PBEsol+D3+SOC run on AsSeBr (P3m1), on the lattice of AsSeCl finished: calculated direct band gap = 0.786 eV
DFT (PBEsol) run on In5AlAs2Sb4 (P3m1, #156), (0001) in-plane biaxial strain of -2% finished: volume per atom = 30.6 Å^3/atom
DFT (PBEsol) run on FeN (I4/mmm) finished: volume per atom = 8.1 Å^3/atom; vs experiment: FeN (F-43m): volume = 9.99 Å³/atom (diffraction)
DFT (PBEsol) run on Mn2BiS (C2/m, #12) finished: volume per atom = 17.3 Å^3/atom
PET-OMat-S (machine-learned potential) run on Mg2CdZn2Te5 (Imm2, #44) finished: lowest optical phonon frequency at Γ (imaginary shown as negative) = 31.74 cm^-1, κ_l,avg (300 K) = 5.345 W/m·K, mean κ_lat of the monoisotopic crystal at T = 300 K = 5.476 W/m·K
r²SCAN+rVV10 run on Sn3PbSi2 (Imm2, #44) finished: density of states within about 0.2 eV of the Fermi energy = 0.042 states/eV per atom
PBEsol+DMFT run on Zr2MoC2N (P-3m1, #164) finished: maximum dynamically screened moment of a d shell in the paramagnetic state = 0.106 μ_B, largest instantaneous d-electron local moment = 1.748 μ_B, mass enhancement factor = 1.062
GW (G0W0 from HSE06) run on GaAsSiSe (P3m1, #156) finished: calculated direct band gap = 2.247 eV
r2SCAN meta-GGA run on Cu3AsS4 (P-43m, #215), (111) in-plane biaxial strain of +2% finished: length of lattice vector a = 5.304 angstrom, crystal density = 4.387 g cm⁻³, mean nearest-neighbour (NN) spacing = 2.279 angstrom, shortest S nearest-neighbour distance = 2.276 angstrom, longest S bond length in the first coordination shell = 2.336 angstrom, relative change in the (111) interplanar spacing = -1.489 %; vs experiment: unstrained Cu3AsS4 (enargite, Pmn21): density = 4.4 g/cm³ (mineral, specific gravity)
r2SCAN meta-GGA run on ordered Mg0.5Hg0.5Se (P-4m2, #115), (001) in-plane biaxial strain of +1.2% finished: calculated electronic band gap = 1.02 eV
r2SCAN meta-GGA run on Ba2AgO2Br (R-3m, #166) finished: volume per atom = 27.1 Å^3/atom
DFT (PBEsol) run on TiIrHgAl (F-43m, #216) (remark: without LO-TO splitting) finished: highest-frequency Γ mode without LO–TO splitting = 249 cm^-1
r2SCAN meta-GGA run on Cd2MgHg2ZnS6 (Cm, #8), -3% biaxial strain parallel to (001), zero out-of-plane strain finished: strain energy E_s = 19.40 meV atom⁻¹, average of the two in-plane principal stresses (tension taken as positive) = -4.588 GPa
optB88-vdW run on Ni3SnN (Pm-3m, #221) finished: density of states within about 0.2 eV of the Fermi energy = 0.828 states/eV per atom
vdW-DF-cx run on RuCuZn (P4/nmm, #129) (remark: doubtful: it includes the strain energy of another functional's geometry) finished: formation energy from the elements = -0.05 eV atom⁻¹
HSE06 hybrid DFT run on CuPd2 (I4/mmm) finished: calculated electronic band gap = 0.00 eV
r2SCAN meta-GGA run on tetragonal AgInS2 finished: formation energy from the elements = -0.58 eV atom⁻¹
HISS run on Gd5ScTeO12 (P1, #1) finished: calculated electronic band gap = 5.73 eV
GAM run on In3GaN2As2 (Cm, #8), (010) in-plane biaxial strain of +0.5% finished: volume per atom = 21.6 Å^3/atom
DFT-LDA run on SrCa2Au (P4mm, #99) finished: formation energy from the elements = -0.42 eV atom⁻¹
HSE06+D3 run on PCl3 (P6_3, #173), under 0.5 GPa pressure finished: lowest optical phonon frequency at Γ (imaginary shown as negative) = 40.31 cm^-1
DFT (PBEsol) run on C15 NbCo2, uniaxial strain ∥ [111]: +3%, transverse dimensions constant (remark: without LO-TO splitting) finished: highest-frequency Γ mode without LO–TO splitting = 348 cm^-1
HSE06 hybrid DFT run on KHClI (Pm, #6) finished: formation energy from the elements = -1.10 eV atom⁻¹
HSE06 hybrid DFT run on Ir3Co (Pm-3m, #221) finished: calculated electronic band gap = 0.00 eV
DFT (PBEsol) run on TiNbWAl (P4mm, #99) finished: lowest optical phonon frequency at Γ (imaginary shown as negative) = 154.7 cm^-1
r2SCAN meta-GGA run on CdSiS3 (R-3, #148) finished: static ε_r = 18.5
DFT (PBEsol) run on wurtzite ZnTe (P63mc) finished: volume per atom = 27.9 Å^3/atom; vs experiment: volume = 27.59 Å³/atom (diffraction)
DFT (PBEsol) run on LiTlMoF6 (P312, #149) finished: shear sound speed (polycrystalline) = 1.293 km/s, θ_D^el = 170.4 K
DFT (PBEsol) run on BaCuSn2 (R-3m, #166) finished: lowest optical phonon frequency at Γ (imaginary shown as negative) = 75.57 cm^-1, basal-plane ρ_e-ph at 300 K = 19.74 micro-ohm cm, c-axis electron-phonon resistivity at 300 K = 33.13 micro-ohm cm, electron-phonon coupling constant λ = 0.312, electronic mean free path at T = 300 K = 10.68 nm
DFT (PBEsol) run on Rb2KTeH (P4/mmm, #123), +1% uniaxial strain parallel to [100] finished: calculated electronic band gap = 2.34 eV
r2SCAN meta-GGA run on In2Al2P3As (R3m, #160), (0001) in-plane biaxial strain of -1.5% finished: lowest optical phonon frequency at Γ (imaginary shown as negative) = 40.98 cm^-1
DFT (PBEsol) run on VWN (P31m, #157) finished: formation energy from the elements = -0.69 eV atom⁻¹